Simulation summary

Pt2Al3 (P-3m1) was studied in DFT (PBEsol), where its lattice parameter a equals 4.213 Å, its length of lattice vector c equals 5.184 Å, its ρ equals 9.815 g/cm³, its average distance from each atom to its closest neighbor equals 2.516 Å and its minimum atomic pair distance r_min equals 2.501 Å. Experiment gives it a = 4.207, c = 5.173 Å (Ni2Al3 type, powder XRD with LaB6 standard). Experiment gives Pt2Al3 (phase not stated) a density of 9.862 g/cm³ (phase stable below 1794 K, X-ray).
Within DFT (PBEsol), Hf substituting for Lu (site 2 of 3) in LaLuO3 (P3m1) (11.1% Hf) is found to have a lattice parameter a of 3.744 Å, a length of lattice vector c of 17.60 Å, a mean distance between the dopant and its 4 nearest neighbours of 2.176 Å and a ΔV/V (per-atom volumes) of -0.083 %.
TiOsP (P31m) was studied in DFT (r2SCAN), where its lattice parameter a equals 6.232 Å and its length of lattice vector c equals 3.715 Å.
Within DFT (PBE), HgZn5S3Se3 (P3m1) is found to have a lattice parameter a of 4.013 Å and a length of lattice vector c of 19.75 Å.
Bi(Te) in InGaSeTe (R3m) (substitution level 1/7) was studied in r2SCAN+D3(BJ), where its lattice parameter a equals 4.079 Å, its length of lattice vector c equals 24.80 Å, its mean distance between the dopant and its 3 nearest neighbours equals 2.688 Å and its ΔV/V (per-atom volumes) equals -0.406 %.
Within DFT (r2SCAN), Sr(La) in LaPd2Ge2 (I4/mmm) (substitution level 1/5) is found to have a lattice parameter a of 4.392 Å, a length of lattice vector c of 10.13 Å, a mean distance between the dopant and its 16 nearest neighbours of 3.361 Å and a ΔV/V (per-atom volumes) of 0.372 %.
NbAlN2 (P-3m1) was studied in DFT (LDA), where its lattice parameter a equals 2.890 Å, its length of lattice vector c equals 10.34 Å, its ρ equals 6.567 g/cm³, its average distance from each atom to its closest neighbor equals 2.079 Å and its minimum atomic pair distance r_min equals 2.027 Å.
Nb(W) in tetragonal tungsten disilicide (I4/mmm) (doped at 1 in 9, biaxially strained by -0.5% in the (001) plane) was studied in DFT (PBEsol), where its lattice parameter a equals 3.188 Å, its length of lattice vector c equals 7.876 Å, its mean distance between the dopant and its 10 nearest neighbours equals 2.618 Å and its ΔV/V (per-atom volumes) equals 0.551 %.